Measurements on YAlO3 (P63/mmc) at ambient pressure find a volume of 12.34 Å³/atom (diffraction). hexagonal YAlO$_3$ (at p = 4 GPa) was studied in PBEsol, where its cell volume per atom equals 11 Å^3/atom.
Hf3Co4Ni2Si6 (space group F222) (+0.5% biaxial strain in the (001) plane) was studied in SevenNet-0 (machine-learned potential), where its cell volume per atom equals 14 Å^3/atom.
SnGeSi$_4$O$_{12}$ (space group #5) was studied in PBE, where its cell volume per atom equals 14 Å^3/atom.
In the lab, unstrained LiFeP2O7 (P21) shows a volume of 11.60 Å³/atom (diffraction). LiFeP$_2$O$_7$ (space group #4) (+3% (001) biaxial strain) was studied in PBEsol, where its cell volume per atom equals 12 Å^3/atom.
Experimentally, InN (P63mc) has a volume of 15.39 Å³/atom (diffraction). InN (space group P-6m2) was studied in GFN1-xTB (tight binding), where its cell volume per atom equals 15 Å^3/atom.
Within PBE, Ca$_2$InGe (space group #69) is found to have a cell volume per atom of 26 Å^3/atom.
InNiSb (space group #33) was studied in PBE, where its cell volume per atom equals 21 Å^3/atom.
As measured, unstrained LaZn (Pm-3m) has a volume of 26.37 Å³/atom (diffraction). CsCl-type LaZn (-2% (111) biaxial strain) was studied in PBE, where its cell volume per atom equals 26 Å^3/atom.
Experiment gives Hg3Bi2S2Cl8 (C2/m) a volume of 26.40 Å³/atom (293 K, diffraction). Hg$_3$Bi$_2$S$_2$Cl$_8$ (space group #12) was studied in PET-OMAD-S+D3(BJ) (machine-learned potential), where its cell volume per atom equals 25 Å^3/atom.
Ga$_2$AsSb (space group #156) (+1% (0001) biaxial strain) was studied in PET-OMAD-S (machine-learned potential), where its cell volume per atom equals 26 Å^3/atom.
Within PBEsol, Ga$_4$As$_3$Bi (space group #25) (+0.75% (001) biaxial strain) is found to have a cell volume per atom of 25 Å^3/atom.
ZrVO4 (space group Pmc21) was studied in PBEsol, where its cell volume per atom equals 17 Å^3/atom.